First-principles data

PET-OMat-S (machine-learned potential) gives Ta7NbC8 (space group C2/m) (+1% biaxial strain in the (001) plane) a volume of 11.4 Å³/atom.
r2SCAN predicts that Sc5InN6 (space group Cmmm) (-1% biaxial strain in the (100) plane) has an electron effective mass m* of 0.30 m_0.
PBEsol gives HfTi3O8 (space group C222) (under biaxial strain of +3% in the (100) plane, other dimensions fixed) a strain energy per atom of 24.66 meV atom⁻¹ and a ⟨σ_∥⟩ (tension positive) of 10.86 GPa.
MACE-MPA-0 (machine-learned potential) gives ZrTi9Ge6 (space group Amm2) a volume of 16.6 Å³/atom.
PBE predicts that NbMo2 (space group I4/mmm) has a Debye temperature from elastic wave velocities of 420.3 K.
optB88-vdW gives 1T-HfS2 (remark: without LO-TO splitting) a highest optical phonon frequency at Γ of 331 cm-1. In experiments on it, the highest zone-centre phonon is 336 cm⁻¹ (single crystal, Raman scattering).
PBEsol predicts that TiSiC2 (space group P3m1) (in the HfSiC2 lattice) has an avg. NN distance r_NN of 2.005 Å and a ⟨d_NN⟩ (Ti site, 4-fold coordination) of 2.076 Å.
LDA gives CsCl-type MgAg (remark: doubtful) a mean Fermi velocity ⟨v_F⟩ of 12.64 10⁵ m/s.
PBE gives PtNi5 (space group C2/m) a lattice parameter along the a axis of 4.428 Å, a length of lattice vector b of 7.676 Å, a c lattice constant of 4.416 Å, a density of 11.46 g/cm³, an avg. NN distance r_NN of 2.532 Å and a β angle of the conventional unit cell of 109.4 °.
PBE gives cubic PbTiO3 (remark: doubtful: the step to a band edge, which was taken from another method's bands, may not hold here) a calculated energy band gap of 1.61 eV.
PET-OMat-S (machine-learned potential) predicts that Ru4GeSi3 (space group R3) (-4.5% (0001) biaxial strain) has a volume of 12.9 Å³/atom.
PBE gives Ba2CuMn2As4 (space group Ibam) an enthalpy of formation of -0.62 eV atom⁻¹.
PBE predicts that Mo6IrAu (space group Pm-3) has a lattice parameter along the a axis of 5.022 Å, a density of 12.65 g/cm³, an avg. NN distance r_NN of 2.540 Å, a shortest Au–X distance (X in the first shell) of 2.821 Å and a maximum distance from Au to its first-shell neighbors of 2.821 Å.
PBE+D3(BJ) predicts that NbW3S3Se5 (space group Cm) (uniaxial strain ∥ [001]: -1.5%, transverse dimensions constant) has an avg. NN distance r_NN of 2.463 Å, a shortest S–X distance (X in the first shell) of 2.402 Å and a maximum distance from S to its first-shell neighbors of 2.439 Å.
WC gives akimotoite (MgSiO3) (remark: doubtful: it includes the strain energy of another functional's geometry) an enthalpy of formation of -2.84 eV atom⁻¹. In the lab, it shows a formation enthalpy of -1490 kJ/mol (ilmenite, 298 K).
EAM (force field) predicts that WMo2 (space group P-3m1) (uniaxial strain ∥ [0001]: +2.4%, transverse dimensions constant) (remark: without LO-TO splitting) has a highest optical phonon frequency at Γ of 247 cm-1.
PBE gives MgGeN2 (space group R3m) a volume of 12.3 Å³/atom.
PBEsol predicts that In2Ga5P7 (space group R3m) has a lattice parameter along the a axis of 3.931 Å, a c lattice constant of 67.69 Å, a density of 4.373 g/cm³ and an avg. NN distance r_NN of 2.375 Å.
SevenNet-0 (machine-learned potential) gives GaSc6InN8 (space group C2/m) (remark: without LO-TO splitting) a highest optical phonon frequency at Γ of 587 cm-1.
PBE predicts that Hg2SnSe2Te (space group P3m1) (at 1.5 GPa) has an average DOS within approximately ±0.2 eV of the Fermi level of 0.264 states/eV per atom.
PBE predicts that W7Ta (space group P-4m2) (remark: doubtful) has an average DOS within approximately ±0.2 eV of the Fermi level of 0.458 states/eV per atom.
r2SCAN+rVV10 gives CdTiO2S (space group P4/mmm) (on the lattice of PbTiO2S) an average DOS within approximately ±0.2 eV of the Fermi level of 0.100 states/eV per atom.
RPBE predicts that MgCdGe2P4 (space group I-4) has a directional harmonic mean hole mass ⟨1/m_h*⟩⁻¹ of 0.237 m_0.
PBE gives Cs2SnGeI6 (space group P4/m) (-3% uniaxial strain parallel to [001]) a lattice parameter along the a axis of 8.669 Å, a c lattice constant of 6.059 Å, a density of 4.444 g/cm³, an avg. NN distance r_NN of 3.226 Å, a shortest Ge–X distance (X in the first shell) of 3.008 Å and a maximum distance from Ge to its first-shell neighbors of 3.029 Å.
PBEsol predicts that Cs2MgS2O6 (space group R-3m) has a density of 4.095 g/cm³, an avg. NN distance r_NN of 1.874 Å, a lattice parameter along the a axis of 5.420 Å, a c lattice constant of 21.52 Å and a ⟨d_NN⟩ (Mg site, 6-fold coordination) of 2.152 Å.
PBE predicts that LiScNb2O6 (space group P4/mmm) has a density of 4.422 g/cm³, an avg. NN distance r_NN of 2.140 Å, a lattice parameter along the a axis of 3.978 Å, a c lattice constant of 7.919 Å and a ⟨d_NN⟩ (Li site, 12-fold coordination) of 2.882 Å.
PBE predicts that Fe5Co2MnNi2 (space group P4/mmm) (remark: doubtful: it includes the strain energy of another functional's geometry) has an enthalpy of formation of 0.06 eV atom⁻¹.
LDA predicts that HgCdSSe (space group Pmm2) has a lowest zone-center optical phonon frequency (negative if imaginary) of 29.30 cm-1.
PBE+D3(BJ) gives alpha-CaF2 (remark: doubtful: it includes the strain energy of another functional's geometry) an enthalpy of formation of -4.00 eV atom⁻¹. In experiments on it, the formation enthalpy is -1214 kJ/mol (fluorspar).
PBE gives ZnGaS2Cl (space group P2/m) (P = 1.5 GPa) a lattice parameter along the a axis of 4.019 Å, a length of lattice vector b of 3.500 Å, a c lattice constant of 7.397 Å, a density of 3.811 g/cm³, an avg. NN distance r_NN of 2.394 Å and a shortest Cl–X distance (X in the first shell) of 2.665 Å.
PBE gives SrPbTi2O6 (space group Pmm2) (P = 4 GPa) a lattice parameter along the a axis of 3.909 Å, a length of lattice vector b of 7.831 Å, a c lattice constant of 4.015 Å, a density of 6.574 g/cm³, an avg. NN distance r_NN of 2.036 Å and a shortest Ti–X distance (X in the first shell) of 1.826 Å.
SCAN gives TiMo2ReS8 (space group P-6m2) (remark: doubtful) an average DOS within approximately ±0.4 eV of the Fermi level of 0.272 states/eV per atom.